Computed values

cubic Ni3GeN(310) [Pm-3m, no. 221], no spin / r2SCAN (remark: perhaps lowered by a distortion) / surface energy: 0.79 J/m²
monoclinic KSc3S5 [C2/m, no. 12] / HSE06 / calculated band gap: 2.47 eV
SnTa4Nb4O21 [P2/c], (100) surface / r2SCAN / surface energy: 0.45 J/m²
GaV4S8 [F-43m] / r2SCAN / density: 3.85 g/cm³ / energy above competing phases: -19 meV/atom / cohesive energy: 4.61 eV/atom
Li6SrPb2O6 [R-3] / r2SCAN / shear modulus: 40 GPa / Young's modulus: 100 GPa
Hf4TlGaPbN2 [Pmn21], (010) surface / r2SCAN (remark: on (010), next to Tl) / barrier to splitting gaseous H2O in r2SCAN: 1.02 eV / barrier to splitting adsorbed H2O in r2SCAN: 1.25 eV / transition-state energy for splitting H2O in r2SCAN: 1.02 eV / energy of H2O's fragments side by side in r2SCAN: 0.65 eV
monoclinic In4SeS4 [Cm, no. 8], start: r²SCAN / GW (G₀W₀@r²SCAN) / calculated band gap: 1.44 eV
orthorhombic Ti2FeCo3GaGe [Cmme, no. 67] / r2SCAN / volume: 12.2 Å³ per atom
Cu3S8 [R-3] / r²SCAN+rVV10 / density: 3.96 g/cm³ / energy above competing phases: 80 meV/atom / cohesive energy: 3.46 eV/atom / states at Fermi level: 0.66 per eV per atom
rhombohedral CoAlO3 [R3c, no. 161] / DD-r²SCANH / excess of the least direct gap over the band gap by DD-r2SCANH: 0.00 eV
triclinic In2Ga3AlAs6 [P1, no. 1] / evGW0 from r²SCAN / least direct gap by evGW0: 1.44 eV
rhombohedral CsYTe2 [R-3m, no. 166] / r2SCAN / volume: 39.8 Å³ per atom
TiGeF6 [P1] / evGW0 / calculated band gap: 7.91 eV
triclinic HgSn11Se22 [P-1, no. 2] / r²SCAN+rVV10 / bulk modulus: 29 GPa
orthorhombic Cs2LiAlAs2(010) [Ibam, no. 72] / band alignment in G0W0 (on r²SCAN's bands) / ionisation energy by G0W0: 2.35 eV / electron affinity by G0W0 at the most stable face: -0.27 eV
monoclinic Mg3ZnO4 [Cm, no. 8] / r2SCAN / volume: 11.8 Å³ per atom
orthorhombic Al5As3S3(110) [Pna21, no. 33] / r²SCAN+rVV10 / surface energy: 0.82 J/m²
trigonal Mg18Mo18N35 [P3m1, no. 156], no spin / r2SCAN / volume: 9.8 Å³ per atom
rhombohedral Y5Ge4 [R3, no. 146] / r2SCAN / volume: 25.3 Å³ per atom [experimental value: Y5Ge4 (Pnma): volume 24.04 Å³/atom (298 K, diffraction)]
trigonal KNiIO6 [P312, no. 149] / r²SCAN+U / volume: 14.3 Å³ per atom
Sr2TaO3N [Immm] / r2SCAN / bulk modulus: 148 GPa
AgZrS2 [R-3m] / r2SCAN / volume: 19.5 Å³ per atom
Al3SbTe2Se [Pca21] / r²SCAN+rVV10 / net moment: 0.00 μB per atom
alpha-LaB3O6 / r2SCAN / mean surface energy of the equilibrium shape: 0.68 J/m² / share of the equilibrium shape on its main form of face: 31 % / flatness of the equilibrium shape: 1.22 / elongation of the equilibrium shape: 1.74 / sphericity of the equilibrium shape: 0.83 / formation energy of a 5 nm particle: -2.914 eV per atom
tetragonal NdOsSi3 [I4mm, no. 107] / r2SCAN / surface energy of the lowest termination of the easiest face: 1.19 J/m²
trigonal Mg3Pd2Te7 [P-3m1, no. 164] / r²SCAN+rVV10 / calculated band gap: 0.00 eV
triclinic Gd7Cu16TaO32 [P1, no. 1] / r²SCAN+U / net moment: 0.00 μB per atom
orthorhombic KCuTiSe2S [Cmcm, no. 63] / r2SCAN / energy of formation: -1.19 eV per atom
orthorhombic In2TiO5 [Pnma, no. 62] / r2SCAN / shear modulus: 81 GPa / Young's modulus: 213 GPa
triclinic Rb2SnNb4B8O24 [P1, no. 1] / r2SCAN / energy of formation: -2.62 eV per atom
rhombohedral Pb5Hf4ZrO15 [R3m, no. 160], neutral V_O, O-rich / r2SCAN / defect formation energy: 5.49 eV
hexagonal Bi2Ge3O9 [P63/m, no. 176] / r²SCANh / energy of formation: -1.65 eV per atom